{"compound": "Zn2Mn3O8", "space_group": "P63mc", "system": "Al substituting for Zn (6-fold site), 1 in 4", "method": "PBE", "remark": "doubtful: it includes the strain energy of another functional's geometry", "substitutional energy [eV]": -3.70}
{"compound": "BP", "system": "film, in (110) orientation,, thickness ≈ 10 Å", "method": "PBE", "E_vac − E_VBM [eV]": 5.36}
{"compound": "(100)-oriented LaBC surface", "space_group": "I4mm, No. 107", "system": "9.9-Å-thick slab", "method": "r2SCAN+SOC", "E_vac − E_VBM [eV]": 2.40}
{"compound": "Zn₂SSe", "space_group": "R3m, No. 160", "system": "neutral point defect V(Zn) (next to 1 S and 3 Se), 28-site supercell, all Δμ = 0 relative to the elemental phases", "method": "MACE-MPA-0 (machine-learned potential)", "defect formation energy [eV]": 2.87}
{"compound": "(10-10)-oriented Mg₂SnS₃ surface", "space_group": "P-3m1, No. 164", "system": "16.4-Å-thick slab", "method": "optB86b-vdW", "E_vac − E_CBM [eV]": 3.36}
{"compound": "WMoS₄", "system": "neutral point defect S(W) in a sheet, 36-site supercell, all Δμ = 0 relative to the elemental phases", "method": "PBE", "defect formation energy [eV]": 6.03}
{"compound": "HfC", "system": "film, in (110) orientation,, thickness ≈ 10 Å", "method": "PBEsol", "density of electronic states g(E) within roughly 0.2 eV on either side of the Fermi level [states/eV per atom]": 0.307}
{"compound": "ScInN2", "space_group": "C2/m", "system": "neutral Sc-on-In antisite, 32-atom cell, from the pure elements", "method": "RPBE", "remark": "doubtful: it includes the strain energy of another functional's geometry", "defect formation energy [eV]": -4.63}
{"compound": "(010)-oriented Sc₃AlN₄ surface", "space_group": "C2/m, No. 12", "system": "7.7-Å-thick slab", "method": "PBEsol", "computed band gap [eV]": 0.56}
{"compound": "MoTe₂", "space_group": "P2₁/m, No. 11", "system": "atomically thin sheet, 2 ML", "method": "r2SCAN+D3(BJ)", "density of electronic states g(E) within roughly 0.2 eV on either side of the Fermi level [states/eV per atom]": 0.197}
{"compound": "Cu2SnS3", "space_group": "Cc", "method": "PET-MAD-S 1.6 (machine-learned potential)", "formation energy per atom [eV atom⁻¹]": -0.45, "observed": "formation enthalpy -264 kJ/mol, or -0.456 eV per atom (from its formation enthalpy from sulphides)"}
{"compound": "FeB-type TiSi", "method": "PBEsol", "formation energy per atom [eV atom⁻¹]": -0.85, "observed": "formation enthalpy -39.2 kcal/mol (298 K)"}
{"compound": "Mg₃CdO₄", "space_group": "Pm-3m, No. 221", "method": "PBE", "remark": "doubtful: it includes the strain energy of another functional's geometry", "mixing energy relative to MgO and CdO in the Fm-3m structure [meV/atom]": 120.7}
{"compound": "InSbTe3", "space_group": "R3m", "system": "sheet, 2 layers", "method": "PBE+D4", "remark": "doubtful", "E_vac − E_F [eV]": 4.48}
{"compound": "Ta₃Nb₄VC₈", "space_group": "Cm, No. 8", "method": "r2SCAN", "density ρ [g/cm3]": 9.753, "mean distance to the closest neighbouring atom [Å]": 2.206, "a-axis length [Å]": 16.77, "lattice constant b [Å]": 3.037, "lattice parameter c [Å]": 7.695, "conventional unit cell angle β [°]": 112.7}
{"compound": "CuSn₃O₄", "space_group": "Pmm2, No. 25", "system": "atomically thin sheet, 1-layer", "method": "LDA", "density of electronic states g(E) within roughly 0.2 eV on either side of the Fermi level [states/eV per atom]": 0.107}
{"compound": "Mg₂GeSiO₆", "space_group": "R3, No. 146", "system": "neutral point defect V(Mg) (site 1 of 2), supercell of 40 atoms", "method": "PBEsol", "computed widest gap in the density of states around E_F [eV]": 4.457, "computed energy gap between occupied and unoccupied states [eV]": 0.000}
{"compound": "LaYTaNbO₈", "space_group": "P2, No. 3", "method": "PBE", "effective mass of electrons [m0]": 2.16}
{"compound": "delafossite CuInO2", "space_group": "R-3m", "system": "(11-20) surface, 10.1 Å film", "method": "HSE06+D3(BJ)", "computed E_g (direct) [eV]": 1.377}
{"compound": "Cd₂SeTe", "space_group": "P3m1, No. 156", "method": "HSE06@PBE", "computed band gap [eV]": 0.83}
{"compound": "(010)-oriented MgGeP₂ surface", "space_group": "Pna2₁, No. 33", "system": "8.2-Å-thick slab", "method": "r2SCAN", "E_vac − E_CBM [eV]": 4.05}
{"compound": "Al₂PBr", "system": "atomically thin sheet", "method": "r2SCAN", "E_vac − E_CBM [eV]": 4.22}
{"compound": "(100)-oriented tetragonal perovskite SrHfO₃ surface", "system": "5.8-Å-thick slab", "method": "PBEsol", "remark": "doubtful: it includes the strain energy of another functional's geometry", "E_surf [J/m2]": 1.22}
{"compound": "In₂GaNAs₂", "space_group": "I-4m2, No. 119", "method": "PBE", "atomic volume [A^3/atom]": 22.6}